DFT results

TlCa3Fe2O8 (Pmm2) by r2SCAN+U → formation energy -2.18 eV per atom
trigonal cesium oxide (Cs2O) (No. 164) by r2SCAN+rVV10 → formation energy -1.19 eV per atom; vs observed: Cs2O (R-3m): formation enthalpy = -345.9 kJ/mol (298 K, thermochemical tables)
cubic LaHg2Cd intermetallic (No. 225) by r2SCAN → formation energy -0.51 eV per atom
triclinic C26H26O8 (No. 2) by r2SCAN+rVV10 → formation energy -0.30 eV per atom
monoclinic copper cobalt selenide (Cu2CoSe4) (No. 12) by r2SCAN → formation energy -0.14 eV per atom
monoclinic lead titanium oxide (PbTiO3) (No. 15) by r2SCAN → formation energy -2.50 eV per atom; vs observed: PbTiO3 (macedonite, P4mm): formation enthalpy = -1198.7 kJ/mol (298.15 K)
monoclinic barium zinc molybdenum fluoride (BaZnMoF7) (No. 14) by r2SCAN+U → formation energy -3.19 eV per atom
monoclinic NbVAu intermetallic (No. 8) by r2SCAN → formation energy -0.09 eV per atom